Calculated properties

LDA gives HfRuI6 [No. 162] (+1.5% biaxial strain parallel to (0001)) a computed smallest direct gap of 1.074 eV.

When GaP0.2As0.8 (alloy, F-43m) is measured, the band gap is 1.67 eV (polycrystal, 1e+17 carriers per cm³, 300 K, direct, electroreflectance). LDA predicts that Ga5PAs4 [No. 119] (-0.8% biaxial strain parallel to (001)) has a computed smallest direct gap of 0.500 eV.

r2SCAN predicts that MgZn3Se2Te2 [No. 6] (in the unit cell of CdZn3Se2Te2) has a computed smallest direct gap of 1.389 eV.

HSE06 gives Ba3CaO4 [Cmmm] a computed smallest direct gap of 3.162 eV.

HSE06 gives SnHfSi2O8 [No. 10] (in the unit cell of SnGeSi2O8) a computed smallest direct gap of 3.982 eV.

rVV10 gives In2TiF6 [No. 12] a computed smallest direct gap of 1.649 eV.

As measured, AlN (F-43m) has a smallest direct gap of 5.93 eV (film, spectroscopic ellipsometry). HSE06 gives rock-salt AlN (at 15 GPa) a computed smallest direct gap of 8.107 eV.

LDA+U gives Ba2PbSnO6 [No. 12] a computed smallest direct gap of 0.402 eV.